First-principles data

Q: What does PET-MAD-S 1.6 (machine-learned potential) give for BeZnSi2P4 (Ama2)?
A: The shear modulus (Hill average) is 57.35 GPa, the Young's modulus (Hill average) is 140.6 GPa, the highest zone-centre vibration of the computed cell is 627.0 cm⁻¹, the energy relative to the I-4 order is 58.31 meV/atom, the Poisson's ratio (Hill average) is 0.225 and the longitudinal speed of sound in a polycrystal is 7.410 km/s.

Task: estimate the MACE-MPA-0 (machine-learned potential) result for Ga5N2PAs2 (R3m).
Answer: bulk modulus 83 GPa

Task: estimate the DFT-PBEsol result for Pd2Ga (C2/m).
Answer: volume 14.4 Å³/atom
When Pd2Ga (Pnma) is measured, the volume is 14.54 Å³/atom (diffraction).

Q: What does GLLB-SC give for trirutile lithium hexafluorotitanate?
A: The calculated band gap is 7.72 eV.